Calculated properties

Compound, Symmetry, experiment, Functional, Volume per atom [Å^3/atom]
tetragonal NaYTe₄O₁₀, P4₂/nbc, "volume = 16.82 Å³/atom (298 K, diffraction)", HSE06+D3, 16.2
rhombohedral TiF₃, R3̄c, volume = 14.53 Å³/atom (diffraction), OFR2, 13.4